β-RbMnCl3·2H2O: theory against experiment

Volume
- calculated, r²SCAN+U: 16.25 Å³/atom
- lab: 16.31 Å³/atom (diffraction)

Density
- calculated, r²SCAN+U: 2.63 g/cm³
- lab: 2.62 g/cm³ (β, X-ray density)
- lab: 2.6 g/cm³ (β, 293 K, flotation)